1. SrCaNCl [R3m]: HSE computed band gap 3.23 eV
2. Pt3YP [I4mm]: PET-OMAD-S (machine-learned potential) lowest zone-centre optic mode frequency (negative when imaginary) 86.44 cm⁻¹
3. ZnSnS2, sheet: GAM (remark: doubtful) CBM depth below vacuum 3.96 eV
4. AlPdPt2 [P4/mbm], Ir replacing Pt (IrPt), 1 out of 16: BEEF-vdW (remark: doubtful: it includes the strain energy of another functional's geometry) energy of substitution 0.54 eV
5. kagome FeGe, (10-11) face, thickness t = 4.8 Å: PBEsol+SOC computed band gap 0.00 eV [lab value: bulk FeGe (hexagonal kagome (CoSn type), P6/mmm): band gap 0 eV (metallic, no gap)]
6. Al4Co3 [R-3m], (10-11) face, thickness t = 6.8 Å: PBEsol+DMFT computed band gap 0.00 eV
7. Zn2MgS2Se [P3m1]: DFT-LDA computed maximum gap around the Fermi energy 1.808 eV, computed energy separation between the highest filled and lowest empty states 1.808 eV
8. AgPt3Ca4 [R-3m]: HSE mean density of states in a window of roughly ±0.4 eV centred on EF 0.243 states/eV per atom
9. PtMg2SrGe [I4mm], (100) face, thickness t = 6.6 Å: optB88-vdW computed band gap 0.00 eV
10. Fe2CoAuN [P4/mmm]: GGA-PBEsol mean density of states in a window of roughly ±0.4 eV centred on EF 0.982 states/eV per atom, near-EF spin polarization -52.81 %, largest atomic spin magnetic moment 2.344 Bohr magnetons, magnetocrystalline anisotropy K per atom (K > 0 for an easy axis) 0.043 meV atom⁻¹, MAE density (easy axis if positive) 0.624 MJ/m³, mixing energy relative to Co3AuN and Fe3AuN in the Pm-3m structure -10.27 meV atom⁻¹
11. Bi3GaAl2Cs3H3 [R3]: SevenNet-l3i5 (machine-learned potential) K0 12 GPa
12. AlAu2Ca [R-3m], Zr replacing Ca (ZrCa), 1 out of 8: PET-MAD-S 1.6 (machine-learned potential) energy of substitution 1.05 eV